Calculated properties

α-VIr (space group Cmmm) by PBE0 (remark: in its own antiferromagnetic order) -> net spin moment 0.0 μB/atom
PtTe (space group R-3m) by revPBE+D3 -> unit-cell edge length a 3.950 Å, unit-cell parameter c 19.263 Å; vs measured: a = 3.961, c = 19.815 Å (ZrCl-type rhombohedral, 200 K, hexagonal setting, single crystal x-ray diffraction)
α-elemental tin (space group Fd$\bar{3}$m) by AM05 (remark: without LO-TO splitting) -> ω$_{max}$(Γ) 179 cm^-1; vs measured: Sn (diamond cubic (alpha-Sn), Fd-3m): highest zone-centre phonon = 198 cm⁻¹ (film, 300 K, Raman spectroscopy)
wolframite-type manganese(II) molybdate (space group P2/c) by HSEsol -> m$_{spin}$(Mn) 4.09 Bohr magnetons
B2 HfRu (space group Pm$\bar{3}$m) by PBEsol -> volume per atom 17 A^3/atom; vs measured: volume = 16.90 Å³/atom (diffraction)
rock-salt terbium(III) nitride by SCAN -> unit-cell edge length a 4.906 Å; vs measured: a = 4.934 Å (NaCl type)
BaEu$_2$ZnO$_5$ (space group Pnma) by r²SCAN -> cohesive energy (E$_c$) 5.21 eV atom⁻¹
rock-salt NaBr (space group Fm-3m) by optB86b-vdW -> C33 48.6 GPa, C44 10.1 GPa, C66 10.1 GPa; vs measured: C44 = 9.7 GPa (rock-salt, single crystal, 293 K)
rhombohedral BiFeO3 (space group R3c) by revTPSS -> formation energy from the elements -1.3 eV atom⁻¹
KTP-type RTP by BLYP -> volume per atom 15 A^3/atom; vs measured: volume = 13.91 Å³/atom (293 K, diffraction)
lithium perchlorate (LiClO$_4$) (space group Pnma) by PBE0 -> theoretical direct band gap 9.21 eV
MoBr3 (space group Pmmn) by SCAN -> unit-cell edge length a 6.194 Å, lattice parameter b 11.704 Å, unit-cell parameter c 6.755 Å; vs measured: a = 6.06, b = 11.423, c = 6.595 Å (diffraction, on the paper's own axes)
skutterudite cobalt triantimonide by r2SCAN, corrected for spin-orbit coupling -> formation energy from the elements -0.1 eV atom⁻¹; vs measured: formation enthalpy = -67 kJ/mol, or -0.174 eV/atom (skutterudite)
sodium chlorate (NaClO$_3$) (space group P2$_1$3) by PBE0 -> high-frequency dielectric constant ε$_∞$ 2.20; vs measured: electronic permittivity = 2.26 (square of refractive index, labelled sodium D line)
thallium lead triiodide (TlPbI$_3$) (space group Cmcm) by r²SCAN -> formation energy from the elements -0.8 eV atom⁻¹
EuCdGeSe$_4$ (space group Ama2) by vdW-DF3-opt2 -> m$_{spin}$(Eu) 6.75 Bohr magnetons
bertrandite (Be$_4$Si$_2$O$_7$(OH)$_2$) by PBE0 -> theoretical direct band gap 8.65 eV
BaV$_2$O$_6$·H$_2$O (space group P2$_1$2$_1$2$_1$), structure from r2SCAN relaxation by GLLB-SC -> theoretical direct band gap 5.01 eV
La$_4$FeSb$_2$S$_{10}$ (space group Pbcm) by r²SCAN -> m$_{spin}$(Fe) 3.19 Bohr magnetons
Ce1 P12 Ru4 (space group Im-3) by rev-vdW-DF2 -> formation energy from the elements -0.7 eV atom⁻¹
diphosphorus pentaselenide (P$_2$Se$_5$) (space group P2$_1$/c) by HSE06+D3 -> formation energy from the elements 0.0 eV atom⁻¹
Na$_6$Si$_3$OS$_8$ (space group P2$_1$/c), structure from r2SCAN relaxation by DD-r2SCANH -> theoretical energy band gap 5.9 eV; vs measured: Na6Si3OS8 (monoclinic): band gap = 3.57 eV
LiBaB9O15 (space group R-3c) by r2SCAN+D3 -> theoretical energy band gap 6.3 eV
CoCO3 (space group R-3c) by PBEsol, Reuss's bound, as under hydrostatic pressure -> incompressibility 123 GPa; vs measured: bulk modulus = 125 GPa (calcite structure, powder, 300 K, high-pressure energy-dispersive XRD)
EuPO4 (space group P21/c) by BLYP -> formation energy from the elements -2.7 eV atom⁻¹; vs measured: formation enthalpy = -1870 kJ/mol (powder, 298 K, oxide melt solution calorimetry)
alpha-BIBO by RPBE (remark: it relaxed far from the starting structure) -> static dielectric constant 8; vs measured: static permittivity = 12 (α, single crystal, 298 K, eps11 component, constant stress, impedance method)
bütschliite K$_2$Ca(CO$_3$)$_2$ by BEEF-vdW, Reuss's bound, as under hydrostatic pressure -> incompressibility 39 GPa; vs measured: bulk modulus = 48.8 GPa (single crystal, 298 K, single-crystal synchrotron XRD in helium to 6 GPa)
gamma-trisilicon tetranitride (space group Fd$\bar{3}$m) by MS2 -> unit-cell edge length a 7.722 Å; vs measured: a = 7.8 Å (γ, powder, X-ray diffraction)
monoclinic copper difluoride by revPBE -> formation energy from the elements -1.4 eV atom⁻¹; vs measured: formation enthalpy = -126.9 kcal/mol (298 K)
Ba$_6$SbB$_3$S$_{12}$ (space group P2$_1$/c), structure relaxed with r2SCAN+rVV10 by r2SCAN0 -> theoretical energy band gap 4.3 eV
zincospiroffite (Zn$_2$Te$_3$O$_8$) by r2SCAN+D4 -> unit-cell edge length a 12.606 Å, lattice parameter b 5.167 Å, unit-cell parameter c 11.731 Å, β 99.57 deg; vs measured: a = 12.681, b = 5.2, c = 11.786 Å (single crystal, single-crystal X-ray diffraction, on the paper's own axes)
claudetite (As2O3) (space group P21/c) by revPBE (remark: it relaxed far from the starting structure) -> formation energy from the elements -1.1 eV atom⁻¹; vs measured: formation enthalpy = -312.8 kcal/mol for As4O6 (monoclinic, 298 K)